[SOGGA] TiRhZn (P4mm): heat of formation = -0.53 eV per atom
[r²SCAN+D3(BJ)] SiTe (Cmc2_1, orthorhombic), -1% biaxial strain in the (010) plane: lowest optical phonon frequency at Γ (imaginary shown as negative) = 56.88 cm⁻¹
[HSE06] Nb3MoRu2 (Cmmm) (remark: without LO-TO splitting): highest phonon wavenumber at q = 0 (without LO–TO splitting) = 260 cm⁻¹
[r²SCAN+SOC] HfRh2Zn (Immm, orthorhombic): near-Fermi-level density of states (DOS, window half-width ≈ 0.4 eV) = 0.247 states/eV per atom
[LDA] SrCu2O2 (I41/amd), -0.8% uniaxial strain along [110]: V/N = 13.6 Å3/atom
[r²SCAN] Ca4Pt (Pm-3m): lowest optical phonon frequency at Γ (imaginary shown as negative) = 57.84 cm⁻¹
[PET-OMAD-S (machine-learned potential)] BGaP2 (P3m1, trigonal): bulk elastic modulus = 107 GPa
[PBEsol] As2BaCu4 (Cmmm, orthorhombic): V/N = 17.7 Å3/atom; vs experimental value: As2BaCu4 (R-3m): volume = 18.09 Å³/atom (diffraction)
[r²SCAN] Mg4RhAu (P4/mmm): V/N = 17.7 Å3/atom
[PET-OMat-S (machine-learned potential)] In3Os (P4_2/mnm, tetragonal): bulk elastic modulus = 93 GPa
[r²SCAN+SOC] BiSbZr2 (R3m, rhombohedral), -0.75% uniaxial strain along [0001]: near-Fermi-level density of states (DOS, window half-width ≈ 0.2 eV) = 0.288 states/eV per atom, mean Fermi speed = 2.821 10⁵ m/s
[PBEsol] Au2Na2Te4Th (C2/m, monoclinic) (remark: doubtful): direction-averaged optical dielectric constant = 10.07, polarization-averaged long-wavelength refractive index = 3.174